Calculated properties

Calculations on NbAsP (space group No. 12) with GGA-PBEsol yield a unit-cell edge length a of 9.138 Å, a b lattice parameter of 3.321 Å and a length of lattice vector c of 7.573 Å.
With WC, we obtain for RbK₂CsN₂O₁₆Br₂ (space group No. 21) (remark: doubtful: it includes the strain energy of another functional's geometry) an E_form of -0.31 eV per atom.
Calculations on a neutral Sr vacancy in BaSrZrGeO6 (space group F-43m) (40-atom cell) with r²SCAN yield a mean radial displacement of the defect's first coordination shell (positive outward) of 0.099 Å and a maximum host-atom displacement of 0.101 Å.
Calculations on In substituting for Al in Sc4AlN5 (space group R-3m) (1 in 4) with GGA-PBE yield a unit-cell edge length a of 3.168 Å, a length of lattice vector c of 38.52 Å, an average distance from the dopant site to its 6 nearest neighbors of 2.264 Å and a volume change per atom of 2.196 %.
With GGA-PBEsol, we obtain for HgSrBaAs₂ (space group No. 156) an average volume per atom of 30.0 Å3/atom.
Calculations on In2AlPSb2 (space group Cm) with PET-OMAD-S (machine-learned potential) yield a lowest optical-branch frequency at the BZ center (negative for an imaginary mode) of 46.38 cm^-1.
With GGA-PBE, we obtain for the (110) surface of zinc-blende SiGe (space group F-43m) (6.0 Å film, hydrogen-capped) an electron affinity of 3.20 eV.
Calculations on Zr4Se3S5 (space group P1) with r²SCAN yield an average nearest-neighbor distance around Se (CN = 3) of 2.713 Å.
With GGA-PBE, we obtain for a substitutional S impurity at the Se site in kieserite-type MgH₂SeO₅ (space group No. 15) (1 in 4) a unit-cell edge length a of 6.947 Å, a b lattice parameter of 8.207 Å, a length of lattice vector c of 7.717 Å, an average distance from the dopant site to its 4 nearest neighbors of 1.490 Å and a volume change per atom of -2.143 %.
Calculations on a substitutional Ag impurity at the Zn site (site 4 of 4) in Zn₂MgO₃ (space group No. 156) (1 in 12) with GGA-PBEsol (remark: doubtful) yield a substitution energy E_sub of 3.90 eV.
Calculations on the NiCoB₂ (100) surface (space group No. 31) (7.4 Å film) with DFT-LDA yield an E_vac − E_F of 5.49 eV.
With GGA-PBEsol, we obtain for the Si₂CGe (11-20) surface (space group No. 156) (6.8 Å film) an average nearest-neighbour interatomic distance of 1.991 Å, an extent of the slab's atomic coordinates along the surface normal of 6.766 Å and a shortest interatomic distance d_min of 1.822 Å.
Calculations on Bi substituting for Hf (site 1 of 2) in Hf3ZrO8 (space group P-4m2) (8.33% Bi) with GGA-PBEsol yield a unit-cell edge length a of 3.578 Å, a length of lattice vector c of 10.36 Å, an average distance from the dopant site to its 4 nearest neighbors of 2.196 Å and a volume change per atom of 1.706 %.
Calculations on SnGeSi2O8 (space group Pm) with GGA-PBEsol yield an average electron effective mass of 0.33 mₑ.
With PBE+D3(BJ), we obtain for the MgSrO₂ (001) surface (space group No. 62) (16.3 Å film) an ionization potential (IP) of 5.47 eV.
Calculations on Bi₄AsTe₄Cl (space group No. 12) with MACE-MPA-0+D3(BJ) (machine-learned potential) yield an E_form of -0.28 eV per atom.
With MS2, we obtain for a sheet of TaMoSe4 (space group Cm) (1 layer) an E_vac − E_F of 5.56 eV.
With PBEsol0, we obtain for TiZrPb₂O₆ (space group No. 25) a calculated width of the largest electronic gap close to E_F of 4.045 eV and a calculated E_LUMO − E_HOMO of 4.045 eV.
With GGA-PBE, we obtain for the Ta₂O₅ (010) surface (space group No. 65) (19.7 Å film) an electron affinity of 4.61 eV. In experiments on Ta2O5 (phase not stated), the electron affinity is 3.3 eV.
With GGA-PBEsol, we obtain for CdMg₂Cu₃P₄ (space group No. 111) an electronic density of states near the Fermi level (within about 0.4 eV) of 0.453 states/eV per atom and an enthalpy of mixing ΔH_mix from the P-43m end members Cu₃Cd₃P₄ and Cu₃Mg₃P₄ of 3.005 meV atom⁻¹.
Calculations on rocksalt PbTe with optB88-vdW yield an average volume per atom of 35.1 Å3/atom. When PbTe (Fm-3m) is measured, the volume is 33.61 Å³/atom (298 K, diffraction).
With SevenNet-l3i5 (machine-learned potential), we obtain for MoTiSi₂ (space group No. 31) a bulk modulus B_0 of 170 GPa.
With PBE+D3(BJ), we obtain for LiF a calculated band-gap energy of 9.18 eV. Experimentally, it has a band gap of 13.7 eV (single crystal, direct).
Calculations on a neutral vacancy on the N sublattice (next to 3 Mo and 3 W) in MoW₂N₃ (space group No. 187) (24-atom cell) with GGA-PBEsol yield an electronic density of states near the Fermi level (within about 0.4 eV) of 0.448 states/eV per atom.